DFT results

According to PET-OMat-S (machine-learned potential), Al2Ir3Zr2 (space group R-3m, no. 166) has a V/N of 17.7 Å3/atom. According to PET-MAD-S 1.6 (machine-learned potential), bismuth oxysulfide (space group Pnnm, no. 58) has a V/N of 17.9 Å3/atom. At the PET-OMAD-S (machine-learned potential) level, AlB2-type tungsten diboride shows a V/N of 8.7 Å3/atom. In experiments on it, the volume is 8.03 Å³/atom (diffraction). At the PET-MAD-S 1.6 (machine-learned potential) level, CuPt4 (space group I4/m, no. 87) (-1.6% (001) biaxial strain) shows a V/N of 14.5 Å3/atom. According to DFT-r2SCAN, Sr2PdAuN (space group P4/mmm) has a V/N of 22.4 Å3/atom. At the HISS level, Cd4SSe3 (space group R3m, no. 160) (-1% (0001) biaxial strain) shows a V/N of 27.3 Å3/atom. According to DFT (LDA), GeSi (space group Fmmm, no. 69) (at 3 gigapascals) has a V/N of 21.4 Å3/atom. According to BEEF-vdW, Ca2AsP3N8 (space group P1) has a V/N of 12.5 Å3/atom. At the WC level, Zr2N (space group P42/mnm) shows a V/N of 15.9 Å3/atom. According to DFT (LDA), Al2PSb (space group R3m) (at 4 GPa) has a V/N of 22.8 Å3/atom. At the r2SCAN+D3(BJ) level, Al2GaInO6 (space group R3m, no. 160) shows a V/N of 10.2 Å3/atom. At the r2SCAN+SOC level, LuPPt (space group P-6m2, no. 187) shows a V/N of 18.1 Å3/atom.